Computed values

1. AsMgPSn [I2_12_12_1, no. 24]: PBEsol volume 26.1 Å³/atom
2. intermetallic ZrSn6 [Fm-3m, no. 225]: MS-PBEl volume 26.6 Å³/atom
3. Heusler AlHfNi2 [Fm-3m, no. 225]: HSE06 volume 13.9 Å³/atom
4. B19 WIr [Pmma], -0.8% biaxial strain in the (001) plane: TM volume 14.7 Å³/atom [expt.: unstrained WIr (Pmma): volume 14.78 Å³/atom (diffraction)]
5. cesium sodium cadmium fluoride Cs2NaCdF6 [Fm-3m, no. 225]: PET-MAD-S 1.6 (machine-learned potential) volume 17.6 Å³/atom
6. calcium indium lead bromide CaIn2PbBr6 [R3, no. 146], uniaxially strained by -3% along [0001]: r²SCAN+SOC volume 36.4 Å³/atom
7. monoclinic NiP2, (010)-plane biaxial strain: +3%: PBEsol volume 14.9 Å³/atom [expt.: unstrained NiP2 (C2/c): volume 14.59 Å³/atom (diffraction)]
8. ScCuO2 [C2/m]: HSE06 volume 12.9 Å³/atom [expt.: ScCuO2 (P63/mmc): volume 12.77 Å³/atom (50 K, diffraction)]